Relaxed structures from a DFT study of interstitial Al in MoO3 (Pnma)

They can include metastable forms and reference structures, such as a clean host or a free molecule. Learned potentials proposed many of the starting structures, and made any amorphous part.

A periodic cell (AlMo64O192, charge +3), relaxed in r2SCAN+rVV10:
257
Lattice="0 0 -15.6142 13.7642 0 -7.8071 0 -14.7136 -7.8071" pbc="T T T"
Mo 12.283 -11.955 -27.63
O 8.155 -13.787 -27.395
O 10.629 -11.955 -27.45
O 12.833 -13.796 -27.338
O 12.834 -10.114 -27.337
Mo 8.406 -13.827 -25.675
Mo 8.406 -10.083 -25.675
O 10.062 -13.812 -25.522
O 12.533 -11.955 -25.462
O 10.062 -10.098 -25.521
O 12.541 -8.28 -25.463
O 6.059 -13.796 -25.404
O 7.823 -11.955 -25.367
Mo 12.31 -11.955 -23.735
Mo 12.317 -8.284 -23.737
Mo 12.311 -4.627 -23.73
O 10.653 -11.955 -23.568
O 10.66 -8.265 -23.571
O 10.655 -4.612 -23.574
O 8.171 -13.797 -23.507
O 8.172 -10.113 -23.507
O 8.123 -6.425 -23.504
O 12.852 -13.791 -23.427
O 5.601 -11.955 -23.448
O 12.853 -10.118 -23.427
O 12.865 -6.448 -23.426
O 12.844 -2.772 -23.424
O 2.947 -13.508 -23.34
Al 3.805 -11.955 -23.334
Mo 1.221 -13.829 -23.124
Mo 8.389 -13.834 -21.782
Mo 8.389 -10.076 -21.782
Mo 8.357 -6.409 -21.779
Mo 8.333 -2.75 -21.778
O 10.043 -13.808 -21.608
O 12.531 -11.955 -21.561
O 10.043 -10.101 -21.607
O 12.539 -8.276 -21.556
O 10.012 -6.404 -21.62
O 12.552 -4.605 -21.558
O 9.989 -2.765 -21.62
O 12.524 -0.926 -21.567
O 6.083 -13.781 -21.456
O 3.982 -11.956 -21.498
O 7.787 -11.955 -21.494
O 6.082 -10.13 -21.457
O 7.84 -8.266 -21.474
O 5.958 -6.446 -21.48
O 7.791 -4.59 -21.473
O 1.133 -13.805 -21.415
O 1.132 -10.104 -21.415
O 3.824 -8.362 -21.395
Mo 5.474 -8.272 -21.174
Mo 5.696 -11.955 -21.105
Mo 12.301 -11.955 -19.841
Mo 12.313 -8.273 -19.833
Mo 12.325 -4.604 -19.831
Mo 12.309 -0.932 -19.832
O 10.643 -11.955 -19.674
O 10.656 -8.259 -19.667
O 10.669 -4.602 -19.67
O 10.654 -0.945 -19.664
O 8.147 -13.776 -19.605
O 8.147 -10.133 -19.605
O 8.107 -6.438 -19.606
O 8.114 -2.769 -19.597
O 12.831 -13.794 -19.518
O 0.859 -11.955 -19.527
O 12.831 -10.116 -19.518
O 0.903 -8.288 -19.518
O 12.86 -6.437 -19.516
O 12.862 -2.759 -19.527
O 3.051 -13.741 -19.428
O 5.674 -11.955 -19.403
O 3.051 -10.169 -19.431
O 5.657 -8.301 -19.449
O 3.102 -6.469 -19.4
O 5.662 -4.604 -19.439
Mo 1.401 -13.786 -19.184
Mo 1.402 -10.123 -19.185
Mo 1.447 -6.445 -19.209
Mo 8.356 -13.793 -17.873
Mo 8.355 -10.116 -17.873
Mo 8.333 -6.444 -17.879
Mo 8.359 -2.785 -17.874
O 10.01 -13.801 -17.696
O 10.009 -10.109 -17.695
O 9.988 -6.431 -17.717
O 10.015 -2.796 -17.724
O 12.54 -0.917 -17.657
O 5.984 -13.773 -17.558
O 7.807 -11.955 -17.564
O 12.48 -11.955 -17.634
O 5.985 -10.137 -17.558
O 7.797 -8.288 -17.577
O 12.509 -8.265 -17.631
O 5.958 -6.455 -17.568
O 7.792 -4.61 -17.565
O 12.547 -4.588 -17.646
O 5.967 -2.761 -17.558
O 7.854 -0.931 -17.569
O 1.236 -13.779 -17.462
O 1.237 -10.13 -17.463
O 1.244 -6.45 -17.484
O 1.221 -2.751 -17.47
O 3.812 -11.954 -17.418
O 3.787 -8.312 -17.435
O 3.78 -4.612 -17.428
O 3.817 -0.879 -17.382
Mo 5.44 -8.289 -17.253
Mo 5.435 -4.617 -17.259
Mo 5.477 -0.941 -17.265
Mo 5.463 -11.955 -17.233
Mo 12.258 -11.955 -15.919
Mo 12.255 -8.219 -15.915
Mo 12.31 -4.57 -15.923
Mo 12.317 -0.912 -15.931
O 10.6 -8.235 -15.77
O 10.655 -4.585 -15.767
O 10.66 -0.932 -15.765
O 8.114 -13.792 -15.692
O 10.602 -11.955 -15.742
O 8.114 -10.118 -15.692
O 8.1 -6.453 -15.696
O 8.124 -2.772 -15.697
O 12.844 -13.816 -15.616
O 0.906 -11.955 -15.597
O 12.844 -10.094 -15.616
O 0.92 -8.291 -15.611
O 12.844 -6.424 -15.616
O 0.935 -4.616 -15.612
O 12.865 -2.748 -15.619
O 0.926 -0.911 -15.622
O 5.671 -11.955 -15.489
O 5.653 -8.302 -15.526
O 3.12 -6.469 -15.467
O 5.656 -4.606 -15.535
O 3.115 -2.779 -15.464
O 5.735 -0.869 -15.544
O 3.106 -13.771 -15.447
O 3.106 -10.138 -15.448
Mo 1.447 -13.784 -15.286
Mo 1.448 -10.125 -15.286
Mo 1.463 -6.47 -15.3
Mo 1.457 -2.812 -15.318
Mo 8.354 -13.794 -13.969
Mo 8.354 -10.116 -13.968
Mo 8.333 -6.447 -13.971
Mo 8.358 -2.788 -13.972
O 10.011 -13.812 -13.816
O 10.011 -10.099 -13.815
O 12.524 -8.271 -13.759
O 9.989 -6.433 -13.813
O 12.552 -4.591 -13.751
O 10.012 -2.792 -13.814
O 7.818 -11.955 -13.66
O 12.481 -11.955 -13.748
O 7.796 -8.286 -13.653
O 5.957 -6.443 -13.659
O 7.791 -4.606 -13.666
O 5.958 -2.75 -13.672
O 7.841 -0.931 -13.667
O 12.539 -0.92 -13.749
O 1.22 -13.793 -13.562
O 5.967 -13.776 -13.648
O 1.22 -10.116 -13.562
O 5.967 -10.134 -13.649
O 1.24 -6.449 -13.577
O 1.215 -2.75 -13.6
O 3.824 -0.832 -13.585
O 3.785 -11.954 -13.508
Mo 5.441 -11.955 -13.462
O 3.78 -8.285 -13.502
O 3.776 -4.606 -13.514
Mo 5.436 -8.268 -13.351
Mo 5.432 -4.599 -13.355
Mo 5.474 -0.925 -13.365
Mo 12.309 -8.265 -12.025
Mo 12.325 -4.593 -12.024
Mo 12.313 -0.923 -12.027
O 10.654 -8.252 -11.856
O 10.669 -4.595 -11.863
O 10.656 -0.938 -11.861
O 8.155 -10.123 -11.78
O 8.114 -6.427 -11.789
O 8.107 -2.758 -11.799
O 0.884 -11.955 -11.715
O 0.905 -8.276 -11.699
O 12.862 -6.437 -11.72
O 0.933 -4.596 -11.706
O 12.86 -2.76 -11.709
O 0.903 -0.907 -11.711
O 5.704 -11.955 -11.643
O 5.676 -8.292 -11.626
O 5.662 -4.592 -11.632
O 3.102 -2.724 -11.594
O 5.659 -0.895 -11.64
O 3.084 -13.773 -11.529
O 3.083 -10.137 -11.53
O 3.106 -6.456 -11.549
Mo 1.421 -13.792 -11.404
Mo 1.421 -10.118 -11.404
Mo 1.448 -6.438 -11.393
Mo 1.447 -2.75 -11.402
Mo 8.359 -6.411 -10.067
Mo 8.333 -2.752 -10.072
O 10.014 -6.4 -9.915
O 9.988 -2.766 -9.91
O 6.059 -10.114 -9.789
O 7.854 -8.265 -9.762
O 5.966 -6.435 -9.752
O 7.792 -4.586 -9.758
O 12.547 -4.608 -9.839
O 5.959 -2.741 -9.76
O 7.798 -0.908 -9.77
O 12.509 -0.932 -9.825
O 1.15 -13.777 -9.681
Mo 5.635 -11.955 -9.738
O 1.15 -10.133 -9.681
O 1.22 -6.445 -9.663
O 1.244 -2.745 -9.677
O 3.895 -11.955 -9.625
O 3.817 -8.318 -9.576
O 3.78 -4.58 -9.622
O 3.787 -0.885 -9.625
Mo 5.477 -8.255 -9.459
Mo 5.435 -4.578 -9.452
Mo 5.441 -0.908 -9.445
Mo 12.255 -0.978 -8.109
O 10.6 -0.962 -7.964
O 8.101 -2.743 -7.889
O 0.736 -11.955 -7.782
O 0.927 -8.285 -7.815
O 0.935 -4.58 -7.805
O 0.92 -0.904 -7.803
O 2.947 -10.402 -7.725
O 5.735 -8.327 -7.738
O 3.115 -6.413 -7.66
O 5.655 -4.59 -7.728
O 3.12 -2.727 -7.658
O 5.655 -0.895 -7.718
Mo 1.221 -10.08 -7.51
Mo 1.458 -6.383 -7.511
Mo 1.463 -2.726 -7.493
O 5.957 -2.753 -5.852
O 1.217 -6.446 -5.793
O 1.24 -2.747 -5.769
O 7.796 -0.911 -5.846
O 3.776 -4.59 -5.707
O 3.781 -0.91 -5.693
Mo 5.432 -4.597 -5.548
Mo 5.437 -0.929 -5.543
O 0.933 -4.6 -3.899
O 0.905 -0.92 -3.892
O 5.676 -0.905 -3.818
O 3.105 -2.743 -3.743
Mo 1.448 -2.758 -3.586

A periodic cell (AlMo64O192, charge +1), relaxed in r2SCAN+rVV10 with forces of up to 0.11 eV/Å left:
257
Lattice="0 0 -15.6142 13.7642 0 -7.8071 0 -14.7136 -7.8071" pbc="T T T"
Mo 12.322 -11.955 -27.609
O 10.663 -11.955 -27.425
O 8.124 -13.783 -27.336
O 12.853 -13.794 -27.308
O 12.853 -10.116 -27.307
Mo 8.39 -13.883 -25.601
Mo 8.391 -10.026 -25.598
O 10.046 -13.889 -25.494
O 10.047 -10.02 -25.492
O 5.917 -13.778 -25.405
O 12.519 -11.955 -25.422
O 12.539 -8.274 -25.438
O 7.848 -11.955 -25.271
Mo 12.301 -11.955 -23.699
Mo 12.32 -8.267 -23.712
Mo 12.329 -4.594 -23.721
O 10.672 -4.581 -23.56
O 10.633 -11.955 -23.522
O 10.664 -8.246 -23.538
O 8.11 -6.373 -23.504
O 12.836 -13.793 -23.405
O 8.133 -13.656 -23.433
O 5.835 -11.955 -23.448
Al 7.657 -11.954 -23.425
O 8.133 -10.253 -23.435
O 12.836 -10.117 -23.404
O 12.863 -6.433 -23.411
O 12.868 -2.757 -23.411
O 3.108 -13.795 -23.281
Mo 1.45 -13.796 -23.104
Mo 8.348 -6.378 -21.771
Mo 8.329 -2.737 -21.778
O 7.846 -11.954 -21.576
O 10.003 -6.388 -21.615
O 9.985 -2.749 -21.61
O 10.082 -13.895 -21.502
O 5.97 -13.779 -21.458
O 12.536 -11.955 -21.53
O 5.97 -10.131 -21.458
O 10.081 -10.015 -21.499
O 12.545 -8.271 -21.532
O 7.824 -8.236 -21.54
O 5.954 -6.437 -21.487
O 7.779 -4.565 -21.463
O 12.554 -4.596 -21.541
O 12.556 -0.917 -21.537
Mo 8.43 -13.899 -21.41
O 1.235 -13.791 -21.378
O 3.771 -11.955 -21.373
O 1.235 -10.118 -21.378
Mo 8.429 -10.013 -21.406
O 3.768 -8.279 -21.328
Mo 5.417 -11.955 -21.157
Mo 5.424 -8.279 -21.185
Mo 12.325 -11.955 -19.803
Mo 12.335 -8.265 -19.805
Mo 12.331 -4.594 -19.816
Mo 12.328 -0.923 -19.812
O 10.674 -4.592 -19.651
O 10.67 -0.938 -19.655
O 8.164 -13.816 -19.599
O 10.665 -11.954 -19.632
O 8.163 -10.093 -19.597
O 10.678 -8.244 -19.62
O 8.116 -6.423 -19.627
O 8.104 -2.738 -19.581
O 12.855 -13.795 -19.504
O 0.902 -11.954 -19.503
O 12.856 -10.115 -19.504
O 0.921 -8.28 -19.507
O 5.67 -8.289 -19.461
O 12.873 -6.432 -19.506
O 12.869 -2.757 -19.508
O 3.105 -13.774 -19.367
O 5.628 -11.955 -19.433
O 3.105 -10.134 -19.368
O 3.116 -6.444 -19.371
O 5.648 -4.597 -19.446
Mo 1.447 -13.791 -19.2
Mo 1.448 -10.117 -19.2
Mo 1.459 -6.44 -19.203
Mo 8.33 -6.457 -17.885
Mo 8.336 -2.802 -17.855
Mo 8.389 -13.782 -17.651
O 10.042 -13.781 -17.651
O 9.985 -6.447 -17.71
O 9.993 -2.791 -17.701
O 5.988 -13.776 -17.561
O 7.866 -11.955 -17.626
O 12.544 -11.955 -17.627
O 5.987 -10.134 -17.56
Mo 8.39 -10.126 -17.644
O 10.042 -10.125 -17.65
O 7.789 -8.261 -17.613
O 12.559 -8.277 -17.63
O 5.949 -6.445 -17.575
O 7.775 -4.611 -17.585
O 12.558 -4.599 -17.639
O 5.95 -2.756 -17.564
O 12.54 -0.922 -17.632
O 1.223 -13.79 -17.474
O 1.224 -10.118 -17.474
O 1.236 -6.441 -17.478
O 1.239 -2.759 -17.479
O 7.806 -0.936 -17.515
O 3.776 -11.954 -17.4
O 3.789 -8.295 -17.436
O 3.768 -4.602 -17.427
O 3.756 -0.94 -17.431
Mo 5.431 -11.955 -17.268
Mo 5.444 -8.284 -17.27
Mo 5.425 -4.607 -17.266
Mo 5.411 -0.931 -17.274
Mo 12.334 -11.955 -15.9
Mo 12.334 -8.275 -15.905
Mo 12.33 -4.602 -15.914
Mo 12.32 -0.929 -15.906
O 10.673 -4.617 -15.754
O 8.152 -13.805 -15.678
O 10.676 -11.954 -15.718
O 8.153 -10.105 -15.675
O 10.676 -8.281 -15.736
O 8.109 -6.454 -15.698
O 8.111 -2.819 -15.7
O 10.663 -0.949 -15.734
O 12.866 -13.793 -15.599
O 0.893 -11.954 -15.604
O 12.867 -10.117 -15.599
O 0.91 -8.279 -15.603
O 12.869 -6.439 -15.604
O 0.929 -4.598 -15.605
O 12.863 -2.763 -15.605
O 0.924 -0.919 -15.604
O 3.096 -13.787 -15.465
O 5.683 -11.955 -15.528
O 3.096 -10.123 -15.466
O 5.666 -8.3 -15.54
O 3.111 -6.451 -15.471
O 5.651 -4.611 -15.541
O 3.116 -2.758 -15.467
O 5.646 -0.889 -15.55
Mo 1.438 -13.792 -15.299
Mo 1.438 -10.117 -15.3
Mo 1.454 -6.439 -15.301
Mo 1.459 -2.761 -15.299
Mo 8.33 -6.46 -13.968
Mo 8.349 -2.82 -13.967
Mo 8.356 -13.79 -13.884
Mo 8.356 -10.12 -13.879
O 10.008 -13.791 -13.755
O 10.009 -10.118 -13.754
O 9.986 -6.451 -13.803
O 10.004 -2.81 -13.813
O 5.971 -13.778 -13.65
O 7.813 -11.955 -13.693
O 12.536 -11.955 -13.72
O 7.787 -8.287 -13.653
O 12.555 -8.279 -13.729
O 5.948 -6.448 -13.665
O 7.776 -4.631 -13.665
O 12.553 -4.601 -13.734
O 5.953 -2.759 -13.68
O 7.826 -0.962 -13.733
O 12.544 -0.926 -13.726
O 1.22 -13.789 -13.573
O 3.778 -11.955 -13.555
O 1.22 -10.12 -13.573
O 5.97 -10.133 -13.649
O 1.235 -6.439 -13.575
O 1.238 -2.755 -13.574
O 3.773 -8.284 -13.522
O 3.767 -4.599 -13.527
O 3.768 -0.915 -13.52
Mo 5.429 -11.955 -13.416
Mo 5.429 -8.27 -13.363
Mo 5.423 -4.594 -13.365
Mo 5.424 -0.918 -13.378
Mo 12.328 -8.273 -12.004
Mo 12.331 -4.602 -12.009
Mo 12.334 -0.93 -11.999
O 10.67 -8.259 -11.846
O 8.104 -6.451 -11.775
O 10.673 -4.606 -11.845
O 8.116 -2.775 -11.824
O 10.677 -0.952 -11.815
O 0.908 -11.955 -11.699
O 8.125 -10.125 -11.72
O 0.922 -8.277 -11.7
O 12.868 -6.438 -11.701
O 0.931 -4.595 -11.702
O 12.871 -2.764 -11.699
O 0.922 -0.915 -11.699
O 5.671 -0.908 -11.654
O 3.104 -13.774 -11.567
O 5.636 -11.956 -11.633
O 3.105 -10.136 -11.568
O 5.659 -8.286 -11.634
O 3.116 -6.436 -11.57
O 5.648 -4.598 -11.639
O 3.117 -2.751 -11.564
Mo 1.444 -13.795 -11.397
Mo 1.444 -10.114 -11.398
Mo 1.459 -6.432 -11.397
Mo 1.46 -2.755 -11.396
Mo 8.33 -2.74 -10.083
Mo 8.335 -6.394 -10.048
O 9.992 -6.407 -9.892
O 9.985 -2.75 -9.907
O 5.916 -10.131 -9.791
O 5.95 -6.439 -9.757
O 7.775 -4.584 -9.777
O 12.556 -4.598 -9.831
O 5.951 -2.751 -9.77
O 7.791 -0.936 -9.81
O 12.558 -0.919 -9.823
O 1.228 -13.791 -9.672
O 1.229 -10.118 -9.672
O 7.806 -8.258 -9.708
O 1.24 -6.436 -9.672
O 1.236 -2.754 -9.671
O 3.695 -11.955 -9.577
Mo 5.344 -11.955 -9.647
O 3.755 -8.255 -9.623
O 3.768 -4.591 -9.62
O 3.79 -0.9 -9.628
Mo 5.41 -8.265 -9.468
Mo 5.425 -4.588 -9.459
Mo 5.445 -0.912 -9.464
Mo 12.333 -0.921 -8.098
O 8.11 -2.74 -7.892
O 10.675 -0.916 -7.93
O 0.917 -11.954 -7.794
O 0.925 -8.276 -7.797
O 0.929 -4.597 -7.798
O 0.909 -0.916 -7.796
O 3.109 -10.114 -7.666
O 5.646 -8.306 -7.743
O 3.117 -6.436 -7.66
O 5.653 -4.584 -7.734
O 3.111 -2.744 -7.663
O 5.669 -0.898 -7.734
Mo 1.451 -10.113 -7.489
Mo 1.46 -6.434 -7.492
Mo 1.454 -2.756 -7.494
O 5.951 -2.749 -5.859
O 1.238 -6.44 -5.767
O 1.235 -2.755 -5.768
O 7.79 -0.908 -5.846
O 3.768 -4.596 -5.72
O 3.775 -0.912 -5.716
Mo 5.424 -4.602 -5.557
Mo 5.431 -0.926 -5.556
O 0.93 -4.601 -3.896
O 0.921 -0.919 -3.893
O 3.115 -2.759 -3.763
O 5.66 -0.91 -3.827
Mo 1.458 -2.763 -3.59

A periodic cell (AlMo64O192, charge +2, atomic moments summing to 0.9 μB), relaxed in r2SCAN+rVV10:
257
Lattice="0 0 -15.6142 13.7642 0 -7.8071 0 -14.7136 -7.8071" pbc="T T T"
Mo 12.291 -11.955 -27.633
O 10.637 -11.955 -27.454
O 8.168 -13.791 -27.395
O 12.841 -13.795 -27.341
O 12.842 -10.115 -27.341
Mo 8.409 -13.826 -25.675
Mo 8.409 -10.084 -25.674
O 10.066 -13.806 -25.517
O 12.542 -11.955 -25.467
O 10.066 -10.104 -25.516
O 12.554 -8.281 -25.468
O 6.081 -13.818 -25.39
O 7.83 -11.955 -25.377
Mo 12.321 -11.955 -23.74
Mo 12.328 -8.284 -23.741
Mo 12.325 -4.625 -23.734
O 10.665 -11.955 -23.568
O 10.672 -8.265 -23.575
O 10.67 -4.609 -23.576
O 8.192 -13.803 -23.507
O 8.193 -10.107 -23.506
O 8.147 -6.422 -23.505
O 12.863 -13.79 -23.431
Al 3.85 -11.955 -23.376
O 5.611 -11.956 -23.44
O 12.864 -10.12 -23.431
O 12.877 -6.45 -23.43
O 12.857 -2.772 -23.426
O 2.949 -13.498 -23.347
Mo 1.233 -13.822 -23.132
Mo 8.403 -13.83 -21.783
Mo 8.403 -10.08 -21.783
Mo 8.374 -6.412 -21.781
Mo 8.35 -2.752 -21.782
O 10.059 -13.812 -21.608
O 12.539 -11.955 -21.564
O 10.059 -10.098 -21.607
O 12.549 -8.279 -21.56
O 10.031 -6.412 -21.619
O 12.563 -4.606 -21.562
O 10.007 -2.767 -21.62
O 12.534 -0.927 -21.569
O 6.098 -13.79 -21.463
O 3.966 -11.956 -21.512
O 7.823 -11.955 -21.503
O 6.097 -10.12 -21.463
O 7.859 -8.265 -21.473
O 5.988 -6.437 -21.475
O 7.818 -4.592 -21.472
O 1.137 -13.803 -21.423
O 1.137 -10.105 -21.423
O 3.837 -8.355 -21.4
Mo 5.687 -11.955 -21.182
Mo 5.489 -8.264 -21.189
Mo 12.308 -11.955 -19.843
Mo 12.322 -8.273 -19.836
Mo 12.334 -4.603 -19.835
Mo 12.317 -0.931 -19.835
O 10.651 -11.955 -19.678
O 10.665 -8.261 -19.669
O 10.679 -4.602 -19.673
O 10.662 -0.941 -19.667
O 8.158 -13.78 -19.606
O 8.158 -10.13 -19.605
O 8.129 -6.438 -19.606
O 8.138 -2.77 -19.599
O 12.839 -13.793 -19.522
O 0.872 -11.955 -19.537
O 5.692 -11.955 -19.458
O 12.839 -10.117 -19.521
O 0.912 -8.287 -19.526
O 5.678 -8.289 -19.46
O 12.867 -6.438 -19.52
O 12.869 -2.759 -19.53
O 3.059 -13.75 -19.438
O 3.059 -10.161 -19.44
O 3.114 -6.465 -19.4
O 5.68 -4.598 -19.435
Mo 1.411 -13.786 -19.196
Mo 1.411 -10.123 -19.196
Mo 1.46 -6.444 -19.213
Mo 8.362 -13.795 -17.874
Mo 8.362 -10.115 -17.874
Mo 8.351 -6.443 -17.88
Mo 8.375 -2.784 -17.877
O 10.018 -13.798 -17.696
O 10.018 -10.112 -17.695
O 10.008 -6.431 -17.716
O 12.56 -4.589 -17.651
O 10.032 -2.792 -17.721
O 12.554 -0.915 -17.661
O 5.999 -13.786 -17.566
O 7.812 -11.955 -17.576
O 12.484 -11.955 -17.636
O 5.998 -10.125 -17.566
O 7.817 -8.287 -17.577
O 12.519 -8.264 -17.637
O 5.985 -6.447 -17.573
O 7.817 -4.611 -17.566
O 7.876 -0.935 -17.569
O 1.242 -13.779 -17.473
O 3.807 -11.956 -17.481
O 1.243 -10.13 -17.473
O 1.252 -6.451 -17.488
O 1.228 -2.75 -17.477
O 6 -2.766 -17.548
O 3.799 -8.308 -17.44
O 3.799 -4.605 -17.426
O 3.832 -0.864 -17.38
Mo 5.458 -11.955 -17.322
Mo 5.455 -8.281 -17.263
Mo 5.457 -4.608 -17.258
Mo 5.493 -0.928 -17.269
Mo 12.259 -11.955 -15.92
Mo 12.269 -8.222 -15.919
Mo 12.325 -4.571 -15.927
Mo 12.328 -0.912 -15.934
O 10.614 -8.24 -15.771
O 10.67 -4.588 -15.769
O 10.672 -0.932 -15.769
O 8.119 -13.789 -15.693
O 10.604 -11.955 -15.749
O 8.119 -10.121 -15.693
O 8.123 -6.449 -15.7
O 8.148 -2.774 -15.698
O 12.844 -13.815 -15.62
O 0.911 -11.954 -15.607
O 12.845 -10.095 -15.62
O 0.931 -8.292 -15.616
O 12.857 -6.424 -15.619
O 0.945 -4.615 -15.615
O 12.877 -2.746 -15.623
O 0.929 -0.909 -15.626
O 3.114 -13.763 -15.46
O 5.646 -11.955 -15.538
O 3.114 -10.145 -15.461
O 5.668 -8.281 -15.536
O 3.131 -6.465 -15.471
O 5.677 -4.608 -15.532
O 3.121 -2.769 -15.475
O 5.75 -0.899 -15.538
Mo 1.456 -13.783 -15.294
Mo 1.456 -10.126 -15.295
Mo 1.476 -6.466 -15.304
Mo 1.465 -2.805 -15.322
Mo 8.354 -13.793 -13.968
Mo 8.354 -10.117 -13.968
Mo 8.35 -6.445 -13.975
Mo 8.375 -2.784 -13.974
O 10.013 -13.802 -13.813
O 12.487 -11.955 -13.753
O 10.013 -10.108 -13.812
O 12.534 -8.27 -13.761
O 10.007 -6.43 -13.813
O 12.563 -4.59 -13.755
O 10.031 -2.785 -13.812
O 12.55 -0.918 -13.753
O 7.813 -11.955 -13.666
O 7.825 -8.281 -13.656
O 5.997 -6.436 -13.659
O 7.819 -4.604 -13.664
O 5.989 -2.759 -13.667
O 7.86 -0.932 -13.666
O 1.227 -13.79 -13.569
O 5.993 -13.814 -13.627
Mo 5.417 -11.955 -13.604
O 1.227 -10.119 -13.57
O 5.993 -10.096 -13.627
O 1.25 -6.451 -13.58
O 1.23 -2.751 -13.602
O 3.838 -0.84 -13.591
O 3.767 -11.954 -13.521
O 3.8 -8.293 -13.505
O 3.799 -4.611 -13.517
Mo 5.457 -4.611 -13.353
Mo 5.49 -0.931 -13.38
Mo 5.458 -8.281 -13.347
Mo 12.317 -8.265 -12.027
Mo 12.335 -4.594 -12.028
Mo 12.322 -0.923 -12.03
O 10.663 -8.255 -11.858
O 10.68 -4.595 -11.866
O 10.666 -0.936 -11.864
O 8.168 -10.118 -11.78
O 8.138 -6.426 -11.792
O 8.129 -2.758 -11.799
O 0.892 -11.954 -11.719
O 5.699 -11.955 -11.657
O 0.912 -8.278 -11.705
O 12.869 -6.438 -11.723
O 0.943 -4.596 -11.711
O 12.867 -2.759 -11.713
O 0.911 -0.908 -11.719
O 5.678 -0.908 -11.651
O 5.683 -8.251 -11.611
O 3.116 -6.458 -11.551
O 5.68 -4.598 -11.628
O 3.113 -2.728 -11.592
O 3.089 -13.778 -11.537
O 3.089 -10.131 -11.538
Mo 1.429 -13.791 -11.409
Mo 1.429 -10.118 -11.409
Mo 1.46 -6.439 -11.399
Mo 1.459 -2.751 -11.406
Mo 8.374 -6.412 -10.07
Mo 8.351 -2.753 -10.073
Mo 5.639 -11.955 -9.864
O 10.032 -6.405 -9.913
O 10.008 -2.765 -9.909
O 6.081 -10.092 -9.775
O 7.875 -8.261 -9.762
O 7.817 -4.586 -9.759
O 12.56 -4.608 -9.844
O 5.987 -2.75 -9.765
O 7.818 -0.91 -9.77
O 12.519 -0.933 -9.83
O 1.156 -13.777 -9.686
O 1.157 -10.132 -9.686
O 1.227 -6.445 -9.67
O 6 -6.429 -9.74
O 1.251 -2.743 -9.68
O 3.904 -11.955 -9.64
O 3.831 -8.333 -9.573
O 3.799 -4.588 -9.62
O 3.799 -0.889 -9.631
Mo 5.493 -8.268 -9.463
Mo 5.456 -4.588 -9.451
Mo 5.456 -0.916 -9.455
Mo 12.269 -0.974 -8.113
O 10.614 -0.957 -7.965
O 8.123 -2.747 -7.893
O 0.736 -11.955 -7.791
O 0.929 -8.286 -7.819
O 0.945 -4.58 -7.808
O 0.931 -0.903 -7.808
O 2.95 -10.411 -7.731
O 5.75 -8.297 -7.732
O 3.121 -6.424 -7.67
O 5.676 -4.588 -7.726
O 3.131 -2.73 -7.663
O 5.668 -0.915 -7.728
Mo 1.233 -10.087 -7.518
Mo 1.465 -6.39 -7.516
Mo 1.476 -2.729 -7.497
O 5.997 -2.76 -5.852
O 1.231 -6.445 -5.796
O 1.25 -2.744 -5.773
O 7.825 -0.915 -5.849
O 3.798 -4.584 -5.711
O 3.799 -0.902 -5.697
Mo 5.456 -4.585 -5.546
Mo 5.458 -0.915 -5.54
O 0.943 -4.6 -3.904
O 0.913 -0.918 -3.898
O 5.683 -0.945 -3.804
O 3.116 -2.74 -3.744
Mo 1.46 -2.757 -3.592
